Calculated properties

[r²SCAN] wurtzite GaP: atomic volume = 20.2 A^3/atom; vs experimental value: GaP (F-43m): volume = 20.24 Å³/atom (diffraction)